compound & space group & functional & bulk modulus [GPa] & experimental value \\
\hline
Ca3RhGa3 & Imm2 & DFT (r2SCAN) & 46 & - \\
AgAl5S8 & F-43m, cubic & DFT (r2SCAN) & 92 & - \\
NaMg4P3 & R-3m, rhombohedral & r2SCAN+rVV10 & 47 & - \\
Pd3Cu13 & Amm2, orthorhombic & DFT (r2SCAN) & 167 & - \\
Sc6IrZnO & F-43m, cubic & DFT (r2SCAN) & 98 & - \\
cubic Sc2O3 & Ia-3, cubic & r2SCAN+rVV10 & 186 & bulk modulus 198 GPa (single crystal, equation of state) \\
Ba3Lu2O6 & P4_2/ncm, tetragonal & DFT (r2SCAN) & 95 & - \\
La3ScO & Pm-3m, cubic & r2SCAN+rVV10 & 60 & - \\
Li2EuSiTe4 & I-42m, tetragonal & DFT (r2SCAN) & 29 & - \\
Ta5Sb4 & I4/m, tetragonal & r2SCAN+rVV10 & 118 & - \\
Ru3Rh & P6_3/mmc, hexagonal & DFT (r2SCAN) & 328 & - \\
Sr4Pd5As3 & P-6m2 & DFT (r2SCAN) & 70 & - \\
AgInTeSe & Cc, monoclinic & r2SCAN+rVV10 & 49 & - \\
Sm3Mg2In & P4/mmm, tetragonal & DFT (r2SCAN) & 45 & - \\
Pd16B3 & C2/c & DFT (r2SCAN) & 173 & - \\
Rh7Pd & Fm-3m & DFT (r2SCAN) & 269 & - \\
Mg2Ni2Ge & Immm, orthorhombic & DFT (r2SCAN) & 98 & - \\
MnPt8 & I4/mmm, tetragonal & DFT (r2SCAN) & 251 & - \\
BaGdCl5 & C2/c, monoclinic & DFT (r2SCAN) & 42 & - \\
Sc5Ir3 & P63/mcm & DFT (r2SCAN) & 115 & - \\
Ta3Mn2 & I4/mmm, tetragonal & DFT (r2SCAN) & 243 & - \\
Sn2GeO6 & P4_2/mnm, tetragonal & DFT (r2SCAN) & 220 & - \\
Na3InO3 & P2_1/c, monoclinic & DFT (r2SCAN) & 53 & - \\
antifluorite K2O & Fm-3m, cubic & r2SCAN+rVV10 & 34 & - \\
La2Ni2Zn & Immm & DFT (r2SCAN) & 74 & - \\
CdMn2SnO6 & R3 & DFT (r2SCAN) & 160 & - \\
Ca2Ga2SiO6(OH)2 & I-42m, tetragonal & r2SCAN+rVV10 & 99 & - \\
Ho2HgPb3 & Cmmm, orthorhombic & DFT (r2SCAN) & 61 & - \\
Ba5Sb4 & Cmce, orthorhombic & r2SCAN+rVV10 & 31 & - \\
SrZrSi2O7 & P2_1/c, monoclinic & DFT (r2SCAN) & 108 & - \\
Ta6Mo5Pt & Immm, orthorhombic & DFT (r2SCAN) & 245 & - \\
Ba2Pt3 & Cmce, orthorhombic & DFT (r2SCAN) & 77 & - \\